Calculated properties

| crystal | space group | system | experiment | theory | remark | result |
|---|---|---|---|---|---|---|
| Cs2Hg3S4 | Ibam, no. 72 | on the r2SCAN+rVV10 structure | band gap 2.81 eV (direct) | PBE0 | - | calculated direct band gap 3.58 eV |
| RbCuZrSe3 | Cmcm, no. 63 | - | band gap 0.95 eV (diffuse reflectance) | GGA-PBEsol | - | calculated energy band gap 0.15 eV |
| sursassite (Mn2Al3Si3O11(OH)3) | - | - | - | rev-vdW-DF2 | in its own antiferromagnetic order | net magnetic moment μ 0.00 μB/atom |
| HgIn2Te4 | I-42m | - | - | RPBE | of the electrons alone, at long wavelengths | refractive index n 3.24; birefringence magnitude 0.0508 |